When Zr$_3$GeO$_8$ (I$\bar{4}$2m, #121) (under uniaxial strain of -1% in the [100] direction) is calculated with SevenNet-l3i5+D3(BJ) (machine-learned potential), the energy relative to the unstrained cell is 0.771 meV/atom and the uniaxial stress, positive in tension is -2.130 GPa.

We ran DFT-PBEsol on cubic CaMnO$_3$ (at 2.5 GPa) and found that its volume is 10 Å³ per atom.

We ran GFN1-xTB (tight binding) on TaSi3C2Ge2 (Cm) (remark: doubtful: it relaxed to a cell whose proportions differ from the given one's by over 8%; without LO-TO splitting) and found that its highest zone-center phonon is 838 cm⁻¹.

We ran AM05 on Zr$_2$HfO$_6$ (P$\bar{3}$m1, #164) (at 10 GPa) and found that its electron effective mass is 0.81 electron masses.

Experiment gives unstrained FeB (Pnma) an ordered moment of 1.1 μB (for Fe, 4 K, magnetisation). We ran DFT-PBEsol on β-FeB (-1.5% isotropic strain within the (001) plane) and found that its density of states within about 0.2 eV of the Fermi level is 0.797 states/eV per atom, its spin polarisation near the Fermi level is -73.27 % and its largest spin moment on one atom is 1.220 μB.

We ran DFT-PBE on Nb2MnCoSb2 (R3m) and found that its bulk modulus is 160 GPa.

When ordered W$_{0.5}$Mo$_{0.5}$S$_2$ (P$\bar{6}$m2, #187) (+1% isotropic strain within the (0001) plane) is calculated with PET-OMat-S+D3(BJ) (machine-learned potential), the energy relative to the unstrained cell is 2.899 meV/atom and the mean in-plane stress, positive in tension is 2.604 GPa.

When a two-dimensional crystal of BiSbTe$_3$ (both in-plane lattice constants changed by +1.5%) is calculated with PBE+D3, the calculated smallest direct gap is 0.949 eV.

In the lab, unstrained YIr2 (Fd-3m) shows a volume of 17.58 Å³/atom (diffraction). We ran DFT-PBEsol on cubic Laves phase YIr$_2$ (-1% isotropic strain within the (001) plane) and found that its volume is 17 Å³ per atom.

We ran DFT-PBE on In$_4$NPAs$_2$ (Cm, #8) (+1% isotropic strain within the (001) plane) and found that its lattice constant a is 13.81 Å, its lattice constant b is 4.169 Å, its lattice constant c is 7.118 Å, its density is 5.404 g/cm³, its mean distance to the nearest neighbour is 2.417 Å and its shortest distance from In to its first shell of neighbours is 2.204 Å.

When Li$_4$C$_2$PN$_3$ (Amm2, #38) (under uniaxial strain of -1.2% in the [001] direction) is calculated with HSE06@PBE, the calculated band gap is 2.9 eV.

When a two-dimensional crystal of GaN is calculated with DFT-PBE, the ionization energy is 5.3 eV.